SnSiFe6Ge4 [P6/mmm]; PBEsol; volume: 14.2 Å³/atom
tantalum arsenide [I41md]; r2SCAN; volume: 17.4 Å³/atom
CrMn3P4 [Pm]; PET-OMat-S (machine-learned potential); volume: 12.2 Å³/atom
Na2MnI6 [Fm-3m]; MS1; volume: 39.3 Å³/atom
barium fluoride [P4/nmm]; HISS; volume: 18.1 Å³/atom; vs experiment: BaF2 (Fm-3m): volume 19.86 Å³/atom (diffraction)
Co2Pt [Cmcm], -1.2% uniaxial strain along [100]; MEAM (force field); volume: 12.8 Å³/atom
CSe2 [P42/mnm], at 1.5 GPa; HSE06+D3; volume: 27.6 Å³/atom
LaLiIn [P63/mmc]; PBEsol; volume: 25.0 Å³/atom